Simulation summary

| formula | space group | case | functional | remark | result | measured |
|---|---|---|---|---|---|---|
| zirconium disulfide | Pca2₁, #29 | uniaxial strain ∥ [100]: +1.5%, transverse dimensions constant | RPBE | - | calculated band gap 0.91 eV | unstrained ZrS2 (phase not stated): band gap 1.68 eV (single crystal, 298 K, indirect, E perpendicular to c, optical transmission) |
| beta-cristobalite silica | I-42d, #122 | ε_biax = +0.5% in the (001) plane | BKS (force field) | doubtful | energy relative to the unstrained cell 0.356 meV/atom; mean in-plane stress, positive in tension 0.672 GPa | - |
| Sn3Si | P-4m2 | -4.5% biaxial strain in the (100) plane | PET-OMAD-S (machine-learned potential) | - | volume 29.2 Å³ per atom | - |
| SnGeSeTe | Pmn21 | +1% uniaxial strain along [001] | TASK | - | calculated band gap 0.73 eV | - |
| C2 Si1 Ti1 | P3m1, #156 | ε_biax = +2% in the (0001) plane | DFT-PBEsol | - | lowest optical phonon at the zone centre (negative if imaginary) 110.8 cm⁻¹; mean electronic relative permittivity 12.79; long-wavelength refractive index (mean over directions) 3.576 | - |
| delafossite ScCuO2 | R-3m | - | DFT-PBEsol | - | lowest optical phonon at the zone centre (negative if imaginary) 132.1 cm⁻¹ | - |
| Co9 Pd1 Pt2 | P4/mmm, #123 | - | revTPSS | - | density of states within about 0.4 eV of the Fermi level 1.058 states/eV per atom; spin polarisation near the Fermi level -69.23 %; largest spin moment on one atom 1.872 μB | - |
| Fe | I4/mmm | - | DFT-r2SCAN | - | volume 11.4 Å³ per atom | Fe (Im-3m): volume 11.76 Å³/atom (298 K, diffraction) |
| Zr3GeSSe7 | - | sheet | DFT-r2SCAN | doubtful | electron affinity 5.79 eV | - |
| Bi2 Ni2 Sr1 Ti1 | R3m, #160 | ε_biax = -0.8% in the (0001) plane | MACE-MPA-0 (machine-learned potential) | - | energy relative to the unstrained cell 1.116 meV/atom; mean in-plane stress, positive in tension -0.962 GPa | - |
| B2 RuGa | - | - | DFT-r2SCAN | - | volume 13.5 Å³ per atom | volume 13.64 Å³/atom (diffraction) |
| Al1 Mg1 Na1 O3 | C2/c, #15 | - | MACE-MPA-0 (machine-learned potential) | - | volume 12.0 Å³ per atom | - |